Formula; Symmetry; System; Theory; Remark; Result; experiment
InP (indium phosphide); #187; -; PET-MAD-S 1.6 (machine-learned potential); -; ΔEf 0.11 eV per atom; InP (F-43m): formation enthalpy -75 kJ/mol (298 K, thermochemical tables)
CoNi3Cu8; #221; (110)-plane biaxial strain: -3.6%, cell clamped out of plane; SevenNet-l3i5 (machine-learned potential); -; "strain energy 30.88 meV atom⁻¹; average in-plane stress (tensile positive) -11.02 GPa"; -
MgAg2; Immm; -2.25% uniaxial strain along [001], other dimensions held; EAM (force field); doubtful: it relaxed to a cell whose proportions differ from the given one's by over 8%; "strain energy 2.781 meV atom⁻¹; longitudinal stress in uniaxial tension (+) or compression (−) -2.235 GPa"; -
CrPb2O5; #12; -0.8% [100] uniaxial strain; PBEsol; without LO-TO splitting; maximum zone-center phonon frequency (no LO-TO splitting) 894 cm⁻¹; -